rev-vdW-DF2 gives orthorhombic NaGe3P3 [Pmc21] a lattice constant a of 3.643 Å, a lattice constant b of 8.365 Å and a lattice constant c of 10.388 Å. Experiment gives it a = 3.628, b = 8.407, c = 10.332 Å (93 K, diffraction, on the paper's own axes).
BEEF-vdW predicts that hexagonal Sc5Ga3 [P63/mcm] has a lattice constant a of 8.124 Å and a lattice constant c of 5.936 Å. Experimentally, it has a = 8.067, c = 6.036 Å (Si3Mn5 type).
PBE gives CsCl-type caesium bromide a lattice constant a of 4.390 Å. When it is measured, a = 4.287 Å (CsCl type, 288 K).
revTPSS predicts that hexagonal Fe2BP3O12 [P63/m] has a lattice constant a of 8.096 Å and a lattice constant c of 7.482 Å. When it is measured, a = 8.035, c = 7.416 Å (293 K, diffraction).
revTPSS gives Cr3Si-type Mo3Al a lattice constant a of 4.931 Å. In experiments on it, a = 4.95 Å (A15).
rev-vdW-DF2 predicts that tetragonal Nb5Ge3 has a lattice constant a of 10.174 Å and a lattice constant c of 5.134 Å. Measurements on it find a = 10.165, c = 5.135 Å (tetragonal, X-ray diffraction).
vdW-DF3-opt2 predicts that perovskite potassium trifluoronickelate has a lattice constant a of 4.000 Å. Measurements on it find a = 4.002 Å (perovskite, 78 K, cubic or pseudocubic cell).
revPBE gives orthorhombic palladium(II) iodate [Pbca] (remark: it relaxed far from the starting structure) a lattice constant a of 6.887 Å, a lattice constant b of 7.140 Å and a lattice constant c of 15.182 Å. Experimentally, it has a = 5.839, b = 6.037, c = 15.071 Å (293 K, diffraction, on the paper's own axes).
rVV10 predicts that monoclinic KCu3S2 [C2/m] has a lattice constant a of 14.707 Å, a lattice constant b of 3.928 Å, a lattice constant c of 8.296 Å and a cell angle β of 113.73 degrees. As measured, it has a = 14.773, b = 3.946, c = 8.182 Å (single crystal, X-ray diffraction, on the paper's own axes).
vdW-DF-cx predicts that ε-Cu3Sn [Cmcm] has a lattice constant a of 5.487 Å, a lattice constant b of 47.863 Å and a lattice constant c of 4.266 Å. In experiments on it, a = 5.52, b = 47.79, c = 4.333 Å (293 K, diffraction, on the paper's own axes).
r²SCAN gives Ti2CS MAX phase a lattice constant a of 3.203 Å and a lattice constant c of 11.222 Å. In the lab, Ti2CS (P63/mmc) shows a = 3.216, c = 11.22 Å (211 MAX phase).
r²SCAN predicts that zabuyelite (dilithium carbonate) [C2/c] has a lattice constant a of 8.311 Å, a lattice constant b of 4.971 Å, a lattice constant c of 6.130 Å and a cell angle β of 114.10 degrees. Measurements on it find a = 8.361, b = 4.977, c = 6.196 Å (298 K, neutron powder diffraction, on the paper's own axes).
HSE06 predicts that SrB6 [Pm-3m] has a lattice constant a of 4.183 Å. In the lab, it shows a = 4.19 Å (cubic hexaboride).
HSE06+D3 predicts that orpiment (arsenious sulfide) has a lattice constant a of 4.104 Å, a lattice constant b of 9.326 Å, a lattice constant c of 12.071 Å and a cell angle β of 109.42 degrees. In the lab, As2S3 (P21/c) shows a = 4.263, b = 9.606, c = 12.184 Å (monoclinic alpha (orpiment), 300 K, P21/c setting, synchrotron powder XRD, on the paper's own axes).
PBEsol predicts that 2D layered perovskite caesium antimony iodide has a lattice constant a of 8.343 Å and a lattice constant c of 10.307 Å. When it is measured, a = 8.46, c = 10.398 Å (diffraction).
r2SCAN+D3 gives α-anhydrous beryllium sulfate a lattice constant a of 4.435 Å and a lattice constant c of 6.908 Å. Measurements on it find a = 4.49, c = 6.9 Å (diffraction).
rev-vdW-DF2 gives monazite neodymium(III) phosphate a lattice constant a of 6.421 Å, a lattice constant b of 6.986 Å, a lattice constant c of 8.159 Å and a cell angle β of 126.25 degrees. Experimentally, it has b = 6.95 Å (diffraction, on the paper's own axes).
r2SCAN+D3 predicts that 2H-molybdenum(IV) selenide has a lattice constant a of 3.301 Å and a lattice constant c of 13.013 Å. In experiments on it, a = 3.289, c = 12.96 Å (2H hexagonal, single crystal, single-crystal XRD).
PBE predicts that monoclinic TlAsSe2 [P21/c] has a lattice constant a of 6.445 Å, a lattice constant b of 24.877 Å, a lattice constant c of 12.952 Å and a cell angle β of 110.50 degrees.
BEEF-vdW predicts that orthorhombic dineodymium tritelluride [Pnma] has a lattice constant a of 12.427 Å, a lattice constant b of 4.452 Å and a lattice constant c of 12.143 Å. In experiments on it, a = 12.186, b = 4.387, c = 11.869 Å (153 K, diffraction, on the paper's own axes).
revTPSS gives trigonal Ba3Bi2TeO9 [P-3c1] a lattice constant a of 6.216 Å and a lattice constant c of 14.809 Å. Measurements on Ba3Bi2TeO9 (P-3c1) find a = 6.183, c = 14.864 Å (diffraction).
r2SCAN+D3 predicts that strontium hexaferrite (SrM) (remark: D3 may have made this false) has a lattice constant a of 5.847 Å and a lattice constant c of 22.905 Å. As measured, it has a = 5.885 Å (magnetoplumbite).
revTPSS gives B2 ScAg [Pm-3m] a lattice constant a of 3.395 Å. Experiment gives it a = 3.412 Å (experimental lattice constant quoted from earlier work).
PBE0 gives spinel CuRh2S4 [Fd-3m] a lattice constant a of 9.796 Å. Experiment gives it a = 9.72 Å (spinel).
rVV10 gives Tl2SnS3 [C2/m] a lattice constant a of 23.039 Å, a lattice constant b of 3.935 Å, a lattice constant c of 7.468 Å and a cell angle β of 93.85 degrees.
PBEsol gives chalcopyrite CdGeAs2 [I-42d] a lattice constant a of 5.945 Å and a lattice constant c of 11.302 Å. Experiment gives it a = 5.943, c = 11.217 Å (tetragonal).
PBE+D3 gives chalcopyrite AgAlS2 [I-42d] a lattice constant a of 5.679 Å and a lattice constant c of 10.330 Å. In the lab, AgAlS2 (I-42d) shows a = 5.707, c = 10.28 Å (chalcopyrite, 298 K).
vdW-DF3-opt2 gives cubic Au2HfAl [Fm-3m] a lattice constant a of 6.572 Å. Experiment gives Au2HfAl (Fm-3m) a = 6.55 Å (Cu2AlMn type, from two-phase alloy of this nominal composition, X-ray powder diffraction).
r2SCANh predicts that CsIO3 [R3m] has a lattice constant a of 6.628 Å and a lattice constant c of 8.086 Å. As measured, it has a = 6.605 Å.
rVV10 gives sulvanite-type copper niobium sulfide a lattice constant a of 5.518 Å. In experiments on it, a = 5.501 Å (powder XRD).
LAK gives monoclinic NaSmP2S6 [P21/c] a lattice constant a of 11.775 Å, a lattice constant b of 7.368 Å, a lattice constant c of 11.229 Å and a cell angle β of 111.13 degrees.
optB88-vdW gives zinc-blende gallium monophosphide [F-43m] a lattice constant a of 5.506 Å. Measurements on it find a = 5.451 Å (powder X-ray diffraction).